{"formula": "cubic perovskite barium ruthenium trioxide", "case": "ε_[111] = +1%, uniaxial", "xc": "PBE", "remark": "doubtful", "total magnetic moment per atom [Bohr magnetons per atom]": 0.33, "observed": "unstrained BaRuO3 (3C cubic perovskite, Pm-3m): saturation moment per atom 0.16 μB"}
{"formula": "zirconium chloride", "sg": "P2/c", "case": "-1.2% equibiaxial strain in (001)", "xc": "PBE+D3(BJ)", "computed energy band gap [eV]": 3.56}